- Ba2GeO4 (I4/mmm): vdW-DF-C09 calculated VBM–CBM gap 2.07 eV
- Zn$_3$Hg$_3$S$_4$Se$_2$ (P3m1, no. 156), +1.5% uniaxial strain along [11-20], other dimensions held: HSE06 calculated VBM–CBM gap 0.68 eV
- PtZrGe (Pnma, no. 62): HSE12s+SOC calculated VBM–CBM gap 0.00 eV
- ordered In$_{0.5}$Ga$_{0.5}$Te (I222, no. 23), at 1 GPa: r²SCAN+rVV10 calculated VBM–CBM gap 0.00 eV
- MoTiS$_2$Te$_2$ (P3m1, no. 156): HSE06+D3(BJ) calculated VBM–CBM gap 0.30 eV
- SiF$_4$ (C2/c, no. 15): r²SCANh calculated VBM–CBM gap 10.02 eV
- InSb3S2Te4 (Pm), +2% biaxial strain in the (001) plane: evGW@r²SCAN calculated VBM–CBM gap 0.49 eV
- CdO (Pm-3m), at 12 GPa: GGA-PBEsol calculated VBM–CBM gap 0.00 eV; vs measured: CdO (Fm-3m) at ambient pressure: optical gap 2.5 eV
- MgLaAgGa2 (I-4m2), on the lattice of MgLaAgSi2: r²SCAN calculated VBM–CBM gap 0.00 eV
- HgCaKSb (P$\bar{4}$3m, no. 215): HSE06 calculated VBM–CBM gap 1.39 eV
- CdSrH$_4$F$_8$ (F222, no. 22): LAK calculated VBM–CBM gap 6.37 eV
- Sn$_2$AuNi (P2$_1$/m, no. 11): HSE06 calculated VBM–CBM gap 0.00 eV
- C4H12F4O2Se2Sn2 (P-1), at 2 GPa: HSE06+D3(BJ) calculated VBM–CBM gap 4.64 eV
- 4Hb-TaS2 (P63/mmc), +3% uniaxial strain along [1-100]: HSE06+D3(BJ) calculated VBM–CBM gap 0.00 eV
- GaTaO$_2$ (R$\bar{3}$m, no. 166), on the lattice of VGaO2: SG4 calculated VBM–CBM gap 0.00 eV
- PdAg$_2$F$_3$Br (Amm2, no. 38), on the lattice of K2PdF3Br: HSE06 calculated VBM–CBM gap 2.29 eV
- SrBi2O6 (P-31m), at 5 GPa: HSE06 calculated VBM–CBM gap 3.02 eV; vs measured: SrBi2O6 (PbSb2O6 type, P-31m) at ambient pressure: band gap 1.93 eV
- Pb3Au2Hg2Sb4 (P-3m1), on the lattice of Ca3Au2Hg2Sb4: HSE06 calculated VBM–CBM gap 0.00 eV
- cubic BaZrO3 (Pm-3m): HSE06 calculated VBM–CBM gap 4.75 eV; vs measured: band gap 5.0 eV (perovskite, powder, optical spectroscopy)
- BiAu$_3$Te$_4$ (I4/mmm, no. 139): HSE06 calculated VBM–CBM gap 0.00 eV
- Ca₂ScTaO₆ (Fm3̄m), with the lattice vectors of Ca₂ScBiO₆: HSE06 (remark: doubtful: two programs disagree under PBEsol) calculated VBM–CBM gap 4.66 eV
- Mg2Zn4Se5Te (Cm): M11 calculated VBM–CBM gap 7.10 eV
- La3Al15Zr5O37 (Cc): HSE06 (remark: doubtful: the cells may differ in a second way, such as a distortion that only some of them made, so their differences needn't come from the stated change) calculated VBM–CBM gap 5.46 eV
- Ru$_2$Ge (P6$_3$/mmc, no. 194), on the lattice of Co2Ge: r²SCAN calculated VBM–CBM gap 0.00 eV